At the HSE06@PBE level, CuAu-ordered GaAlAs2 in P-4m2 (external pressure of 1 GPa) shows a calculated Eg of 1.8 eV.

According to HSE06, Sc4As3Te in Cmmm (remark: doubtful: it includes the strain energy of another functional's geometry) has a heat of formation of -1.6 eV atom⁻¹.

At the MACE-MPA-0 (machine-learned potential) level, SrTiPd2Al in I-4m2 shows a V/N of 21 Å³ per atom.

At the r2SCAN level, wurtzite SiGe (external pressure of 4 GPa) shows a frequency of the lowest Γ-point optical mode (negative values denote imaginary frequencies) of 72.23 cm-1.

According to PBEsol, Na2AgPO4 in I-42m has a θD from the mean sound velocity of 332.7 K.

At the PBEsol+D3 level, K2HgSiSe4 in I-42m shows a V/N of 26 Å³ per atom.

According to HISS, InGa3As4 in Pmm2 (+1% biaxial strain in (010), no Poisson relaxation) has a calculated direct gap Eg,dir of 1.281 eV, a ΔE vs. the undeformed cell of 2.676 meV per atom and an average in-plane normal stress (+ tensile, − compressive) of 1.768 GPa. In experiments on In0.25Ga0.75As (alloy, F-43m), the band gap is 1.18 eV (film, strained on GaAs, optical measurement).

According to LDA, Cs2TlVSe4 in I-42m has a V/N of 32 Å³ per atom.

At the GFN1-xTB (tight binding) level, hexagonal indium mononitride shows a V/N of 17 Å³ per atom. Measurements on it find a volume of 15.39 Å³/atom (diffraction).

According to r2SCAN, Ta2V4N3 in C2/m has a heat of formation of -1.0 eV atom⁻¹.

At the r2SCAN level, L12 Fe3Ga in Pm-3m (under +1.5% shear between [001] and [110]) shows a mean NN distance of 2.561 Å, a minimum first-shell coordination distance d_min of Ga of 2.561 Å and a longest Ga–neighbour distance in the first coordination sphere of 2.588 Å.

According to HSE06, MgPd5 in Cmmm ((001)-plane biaxial strain: -1.2%) has a calculated Eg of 0.0 eV.

According to r2SCAN, Ruddlesden–Popper Sr3Ti2O7 (under +2.25% shear between [100] and [001]) has a calculated Eg of 2.3 eV. As measured, unstrained Sr3Ti2O7 (layered perovskite, I4/mmm) has a band gap of 3.2 eV.

According to r2SCAN-L, Zr2Cu2Si2AsP in P4mm has a near-Fermi-level density of states (DOS, window half-width ≈ 0.2 eV) of 0.174 states/eV per atom.

According to TPSS, Fe4SiGe3 in Im-3m has a ΔH_mix relative to FeSi (Pm-3m) and FeGe (Pm-3m) of 31.21 meV per atom.

At the SCAN level, Cd2Hg2SeS2Te in Pm ([010] axis strained uniaxially by +1%) shows a calculated Eg of 0.0 eV.

At the PBEsol level, CdZn2SSe2 in Cm ([100] axis strained uniaxially by +2%) shows a V/N of 23 Å³ per atom.

At the PBEsol level, C11b Cr2Al in I4/mmm shows a unit cell dimension a of 2.922 Å, a lattice constant c of 8.575 Å, a ρ of 5.939 g/cm3 and a mean NN distance of 2.434 Å. In experiments on Cr2Al (I4/mmm), a = 3.005, c = 8.648 Å (C11b) and the density is 5.633 g/cm³ (X-ray).

According to rev-vdW-DF2, SrRu2O6 in P-31m (remark: without LO-TO splitting) has a highest-frequency Γ mode without LO–TO splitting of 645 cm-1. As measured, SrRu2O6 (P-31m) has a highest zone-centre phonon of 632.5 cm⁻¹ (layered hexagonal, Ru honeycomb, powder, 300 K, polarized Raman).

At the LDA level, AgAuSe in P21/m shows a calculated Eg of 0.9 eV.

According to BEEF-vdW, Co2CrTe4 in P-42m (remark: not the ground state; doubtful) has an elastic constant C13 of 7.97 GPa, an elastic constant C33 of 17.17 GPa, an elastic constant C44 of 4.41 GPa, a largest single-site spin moment (m_max) of 1.174 μ_B and a Voigt-Reuss-Hill Poisson ratio ν_VRH of 0.294.

According to HSE06, ScGaN2 in P3m1 ([1-100] axis strained uniaxially by -4.5%) has a calculated direct gap Eg,dir of 3.412 eV, a ΔE vs. the undeformed cell of 15.86 meV per atom and a uniaxial stress σ (positive in tension) of -8.499 GPa.

According to PBEsol, Mo2PdSi3 in Amm2 (using the Mo2GeSi3 cell parameters) has a frequency of the lowest Γ-point optical mode (negative values denote imaginary frequencies) of 40.15 cm-1.

According to HISS, VGeO4 in I-4 has a compression modulus of 20 GPa.

At the WC level, CdZrAg in P63/mmc shows a near-Fermi-level density of states (DOS, window half-width ≈ 0.2 eV) of 0.475 states/eV per atom.

According to r2SCAN, Ba4MgIn in P4/mmm (remark: without LO-TO splitting) has a highest-frequency Γ mode without LO–TO splitting of 161 cm-1.

According to PBEsol, CuHg2InTe4 in Cm (+1.2% biaxial strain in the (010) plane) has a calculated Eg of 0.0 eV.

According to PET-MAD-S 1.6 (machine-learned potential), Ca3AuN in Pm-3m (-1.2% uniaxial strain along [001]) has a ΔE vs. the undeformed cell of 1.016 meV per atom and a uniaxial stress σ (positive in tension) of -1.218 GPa.

At the HSE06 level, Mg4Cd2TeSe5 in P1 ([001] axis strained uniaxially by -2%) shows a calculated Eg of 2.7 eV.

At the SG4 level, CaAuCuGe2 in I-4m2 shows a near-Fermi-level density of states (DOS, window half-width ≈ 0.2 eV) of 0.308 states/eV per atom.

At the MACE-MPA-0+D3(BJ) (machine-learned potential) level, TaS2IBr in P-1 shows a compression modulus of 35 GPa.

At the SG4 level, L12 Pd3Sn ((111)-plane biaxial strain: +1.5%) (remark: without LO-TO splitting) shows a highest-frequency Γ mode without LO–TO splitting of 205 cm-1.